Formula & Space group & Theory & Result & lab value \\
\hline
HgLaO2Br & P2_1/m & r2SCAN meta-GGA & mh at 19° to [001] 1.9 mₑ; m*h,b 3.2 mₑ; valence-band hole effective mass at an angle of 19° to the reciprocal axis a* 3.3 mₑ & - \\
Ag2HgGeSe2S2 & Fmm2 & r2SCAN+rVV10 & effective hole mass parallel to a 0.34 mₑ; m*h,∥c 1.8 mₑ; m*h,b 2.1 mₑ & - \\
NpO2Cl2 & Pnma & r2SCAN meta-GGA & m*h,b 48 mₑ & - \\
Ag2CsAsO4 & I-42m & r2SCAN meta-GGA & mh (∥ ab) 1.6 mₑ; m*h,∥c 2.1 mₑ & - \\
MgCa3Se4 & P4/mmm & r2SCAN+rVV10 & mh (∥ ab) 0.76 mₑ; m*h,∥c 0.93 mₑ & - \\
NiCuRb2O4 & Fdd2 & r2SCAN+U & effective hole mass parallel to a 1.6 mₑ; m*h,b 4.8 mₑ & - \\
MnCsPO3F3 & P2_1 & r2SCAN+U & effective hole mass parallel to a 4.3 mₑ; m*h,b 26 mₑ; effective hole mass along the ab-plane normal 37 mₑ & - \\
KGaGeO4 & P31c & r2SCAN meta-GGA & mh (∥ ab) 13 mₑ; m*h,∥c 1.9 mₑ & - \\
SrCO3 & C2/m & r2SCAN meta-GGA & m*h,b 1.8 mₑ; effective mass of holes in the [101] direction 2.0 mₑ; effective mass of holes in a direction inclined at 12° to [10−1] 26 mₑ & - \\
In2SiSeS2 & C2/m & r2SCAN+rVV10 & m*h,b 0.24 mₑ; mh at 8° to [001] 0.92 mₑ; valence-band hole effective mass at an angle of 8° to the reciprocal axis a* 4.1 mₑ & - \\
YInP2O8 & I-4m2 & r2SCAN meta-GGA & mh (∥ ab) 2.3 mₑ; m*h,∥c 8.6 mₑ & - \\
NbBiCa2O6 & Cmc2_1 & r2SCAN meta-GGA & m*h,∥c 2.1 mₑ; m*h,b 7.1 mₑ; effective hole mass parallel to a 17 mₑ & - \\
CuAl2Br8 & C2/m & r2SCAN+rVV10 & valence-band hole effective mass at an angle of 2° to the reciprocal axis a* 5.5 mₑ; m*h,b 13 mₑ; mh at 2° to [001] 14 mₑ & - \\
Rb2Hg2TeO6 & C2/m & r2SCAN meta-GGA & m*h,b 1.4 mₑ; hole eff. mass (5° from a) 7.9 mₑ; mh* (5° from c*) 28 mₑ & - \\
CrLi2NaF6 & R3 & r2SCAN+U & mh (∥ ab) 27 mₑ; m*h,∥c 16 mₑ & - \\
NiLi2Cl5 & Cmcm & r2SCAN+U+rVV10 & effective hole mass parallel to a 1.1 mₑ; m*h,∥c 3.5 mₑ; m*h,b 5.7 mₑ & - \\
CuMg2GaS4 & I-42m & r2SCAN meta-GGA & mh (∥ ab) 3.4 mₑ; m*h,∥c 4.3 mₑ & - \\
C5H9GdN2O8 & C222_1 & r2SCAN+rVV10 & m*h,∥c 4.5 mₑ; m*h,b 19 mₑ; effective hole mass parallel to a 27 mₑ & - \\
SrBa2O3 & Fddd & r2SCAN meta-GGA & m*h,b 0.38 mₑ; m*h,∥c 37 mₑ; effective hole mass parallel to a 44 mₑ & - \\
CoZnF4 & P2_1/c & r2SCAN+U & m*h,∥c 12 mₑ; m*h,b 12 mₑ & - \\
C3H3Br2Cu2N3 & P63mc & r2SCAN+rVV10 & m*h,∥c 3.0 mₑ & - \\
Cr2SeS2 & Immm & r2SCAN meta-GGA & m*h,b 0.45 mₑ; effective hole mass parallel to a 0.76 mₑ; m*h,∥c 1.9 mₑ & - \\
Ti3O5 & C2/m & r2SCAN+U & mh at 2° to [001] 1.4 mₑ; valence-band hole effective mass at an angle of 2° to the reciprocal axis a* 9.1 mₑ; m*h,b 13 mₑ & - \\
C17H15BrO2 & P2_1 & r2SCAN+rVV10 & effective hole mass parallel to a 4.1 mₑ; m*h,b 7.7 mₑ & - \\
LuLaS3 & Cmcm & r2SCAN meta-GGA & m*h,∥c 0.33 mₑ; effective hole mass parallel to a 1.2 mₑ; m*h,b 1.3 mₑ & - \\
α-Bi2Te3 & - & r2SCAN+rVV10 & mh (∥ ab) 0.20 mₑ; m*h,∥c 0.69 mₑ & hole mass 0.08 m_e (rhombohedral, quintuple-layer structure, in the basal plane, cyclotron resonance), hole mass 0.21 m_e (300 K) \\
CrLiS2 & P-3m1 & r2SCAN meta-GGA & mh (∥ ab) 3.1 mₑ; m*h,∥c 6.5 mₑ & - \\
BiMg2O6P & Pnma & r2SCAN meta-GGA & m*h,b 1.3 mₑ; m*h,∥c 3.0 mₑ & - \\
C18H17ClFNOS & P2_1 & r2SCAN+rVV10 & m*h,b 7.2 mₑ; effective hole mass parallel to a 17 mₑ & - \\
CdIBr & P3m1 & r2SCAN+rVV10 & mh (∥ ab) 0.87 mₑ; m*h,∥c 17 mₑ & - \\
FeZnGeO4 & P4_122 & r2SCAN+U & mh (∥ ab) 9.2 mₑ; m*h,∥c 5.0 mₑ & - \\
Al4BaTe7 & Pc & r2SCAN+rVV10 & hole eff. mass (13° from a) 0.80 mₑ; m*h,b 1.9 mₑ; mh* (13° from c*) 3.6 mₑ & - \\